Simulation summary

| compound | space group | system | theory | remark | result | lab value |
|---|---|---|---|---|---|---|
| V1 W1 Zr1 | Imma, orthorhombic | -1.5% biaxial strain in (001), no Poisson relaxation | DFT (PBE) | - | N(E) within ~0.2 eV of EF 1.129 states/eV per atom; strain energy per atom 10.47 meV/atom; mean in-plane stress σ∥ (positive = tensile) -6.379 GPa | - |
| Al1 Ir1 Pt1 | P3m1, trigonal | - | PET-OMat-S (machine-learned potential) | - | ΔHf -0.56 eV atom⁻¹ | - |
| Al1 N4 Sc3 | P4/mmm, tetragonal | ε_[110] = +2.4%, uniaxial | BLYP | without LO-TO splitting | ω_max(Γ) 741 1/cm | - |
| Ge1 Mn1 O3 | R3c, rhombohedral | at a pressure of 2.5 GPa | rigid-ion Morse (force field) | not the ground state; doubtful | V/N 9.8 Å^3/atom | Ge1 Mn1 O3 (Pbca) at ambient pressure: volume = 12.07 Å³/atom (diffraction) |
| Cd2BiTaO6 | R-3 | - | MACE-MPA-0 (machine-learned potential) | - | ΔHf -1.87 eV atom⁻¹ | - |
| Ca1 Hf2 Mg1 P4 | P4/mmm, tetragonal | - | PET-OMat-S (machine-learned potential) | - | V/N 19.4 Å^3/atom | - |
| Ti2TaNi2Al11 | P4mm | +2% biaxial strain in the (100) plane | EAM (force field) | - | strain energy per atom 1.900 meV/atom; mean in-plane stress σ∥ (positive = tensile) 0.860 GPa | - |
| α-CsPbI3 | Pm-3m | at 1 GPa | HSE06@PBE | - | calculated minimum direct band gap 1.538 eV | - |
| Co8 Ta3 Ti1 | P-4m2, tetragonal | - | DFT (PBEsol) | - | V/N 12.2 Å^3/atom | - |
| Al3 B1 Ga2 N6 | P31m, trigonal | +2% isotropic strain within the (0001) plane | HSE06@PBE | - | calculated minimum direct band gap 4.347 eV | - |
| NbMoSe4 | P-6m2 | - | GFN1-xTB (tight binding) | doubtful: it relaxed to a cell whose proportions differ from the given one's by over 8% | N(E) within ~0.2 eV of EF 0.810 states/eV per atom | - |
| Ag3 Cl4 Li1 | C2/m, monoclinic | - | PW91 | doubtful | harmonic average of the effective mass of holes over crystal directions 0.992 m₀ | - |
| Ti3Pb3S2O2 | C2 | - | DFT (PBE) | - | ΔHf -0.98 eV atom⁻¹ | - |
| In2 S1 Se1 | P-3m1, trigonal | - | PBE+D3(BJ) | - | Hill-averaged shear modulus GH 15.13 GPa; Young's modulus E in the Hill approximation 38.56 GPa; elastic constant C11 67.25 GPa; elastic constant C12 22.41 GPa; elastic constant C13 13.23 GPa | - |
| Ge1 Mg3 O4 | Cm, monoclinic | - | rev-vdW-DF2 | - | me* 0.46 m₀ | - |
| F1 Mn1 Sb1 Sr1 | P4/nmm, tetragonal | ε_[001] = +3%, uniaxial | PET-OMat-S (machine-learned potential) | - | V/N 19.4 Å^3/atom | - |
| In2 Te3 | Imm2, orthorhombic | ε_[001] = +1%, uniaxial | PET-OMAD-S (machine-learned potential) | - | V/N 34.8 Å^3/atom | unstrained In2 Te3 (F-43m): volume = 35.18 Å³/atom (diffraction) |
| Ba2 O6 Ti1 Zr1 | P4/mmm, tetragonal | -4.5% isotropic strain within the (001) plane | DFT (PBE) | doubtful | strain energy per atom 67.18 meV/atom | - |
| Co1 Hf1 Pt6 | P4/mmm, tetragonal | - | SevenNet-l3i5 (machine-learned potential) | - | elastic constant C44 97.44 GPa; maximum zone-centre vibrational frequency of the computational cell 224.9 1/cm; Poisson's ratio (Hill) 0.351; longitudinal sound velocity vl (polycrystalline) 4.266 km/s; polycrystalline transverse sound velocity 2.042 km/s; Debye temperature derived from elastic moduli 273.4 K | - |
| Ge1 Si1 | Pm, monoclinic | - | DFT (PBE) | - | polycrystalline transverse sound velocity 3.801 km/s; Debye temperature derived from elastic moduli 446.6 K | - |
| As6 Ga7 Sb1 | I-4m2, tetragonal | -0.8% isotropic strain within the (001) plane | DFT-LDA | doubtful: the gap is so narrow that the bands may be crossed or inverted | calculated energy gap 0.05 eV | - |
| WHfS3Se | P3m1 | - | r2SCAN+D3(BJ) | - | ΔHf -1.17 eV atom⁻¹ | - |
| Al2 N3 Y1 | C2/c, monoclinic | - | DFT (r2SCAN) | - | crystal density 4.702 g cm⁻³; mean distance to the closest neighbouring atom 2.023 angstrom; lattice parameter a 5.177 angstrom; unit cell dimension b 9.958 angstrom; c 5.282 angstrom; β (conventional cell) 106.5 deg | - |
| Ni1 Si8 Zr7 | Pm, monoclinic | lattice fixed to that of Ti₇NiSi₈ | rSCAN | - | N(E) within ~0.4 eV of EF 0.422 states/eV per atom | - |
| Bi2 Ge2 Te5 | Cm, monoclinic | +0.8% isotropic strain within the (001) plane | DFT (PBE) | - | V/N 34.0 Å^3/atom | - |
| ScGaN2 | P3m1 | on the lattice of ScInN2 | GW (G0W0@PBE) | - | calculated energy gap 1.80 eV | - |
| N4 Pb1 Si2 | Pm, monoclinic | - | DFT (PBE) | - | mean distance between the lead site and the 4 closest atoms 2.136 angstrom | - |
| Ge3 N2 P2 | Pm, monoclinic | +1% isotropic strain within the (001) plane | DFT (PBE) | - | calculated energy gap 0.00 eV | - |
| SrZnSn2O6 | R3 | on the lattice of ZnCdSn2O6 | hybrid DFT (HSE06) | - | calculated energy gap 3.55 eV | - |
| Cr1 N6 Zr5 | Pmmm, orthorhombic | lattice fixed to that of Zr₅TiN₆ | DFT (PBEsol) | - | mean distance to the closest neighbouring atom 2.219 angstrom; mean distance between the chromium site and the 6 closest atoms 2.196 angstrom | - |
| C2 N4 Nb3 Ta3 | Cm, monoclinic | +1% isotropic strain within the (001) plane | DFT (r2SCAN) | - | N(E) within ~0.4 eV of EF 0.325 states/eV per atom | - |
| Ga8 P7 Sb1 | Cm, monoclinic | ε_[010] = +4.5%, uniaxial | DFT (PBE) | - | lattice parameter a 26.71 angstrom; unit cell dimension b 4.121 angstrom; c 6.739 angstrom; crystal density 4.147 g cm⁻³; mean distance to the closest neighbouring atom 2.402 angstrom; distance from phosphorus to the closest atom in its first coordination shell 2.343 angstrom | - |